Task: estimate the r2SCAN+D3(BJ)-ATM result for tin on the zinc site (site 2 of 2) in cadmium mercury zinc telluride CdHg2Zn2Te5 [#1] (1 out of 6).
Answer: total spin magnetic moment of the cell 0.000 μB and maximum local spin moment 0.000 μB

Experimentally, Mg2GeO4 (Fd-3m) has a volume of 10.01 Å³/atom (diffraction).
Task: estimate the r²SCAN result for Mg2GeO4 [Fd-3m].
Answer: volume 10 A^3/atom

Q: What does rSCAN give for a (010)-oriented surface of wurtzite-derived BeSiN2 (film 5.7 angstroms in thickness)?
A: The calculated band gap is 4.6 eV.

Q: What does PET-OMat-S (machine-learned potential) give for Zr3N2 [R3m] (remark: without LO-TO splitting)?
A: The ω_max(Γ) is 478 cm^-1.

Q: What does HSEsol give for the strontium tin telluride SrSn2Te3 [#71]?
A: The calculated band gap is 1.0 eV.

Q: What does vdW-DF-C09 give for a (10-11)-oriented surface of intermetallic Rh3Sn4 [#166] (film 7.0 angstroms in thickness) (remark: doubtful: it includes the strain energy of another functional's geometry)?
A: The surface energy per unit area is 1.2 J m⁻².

Task: estimate the HSE result for cadmium on the copper site (next to 8 Al and 4 Pt) in intermetallic Pt3Cu2Al3 [#99] (1 out of 8).
Answer: density of states within about 0.4 eV of the Fermi energy 0.292 states/eV per atom

Q: What does r²SCAN give for Sn5SSe4 [#139] (remark: doubtful: the gap is so narrow that the bands may be crossed or inverted)?
A: The calculated band gap is 0.0 eV.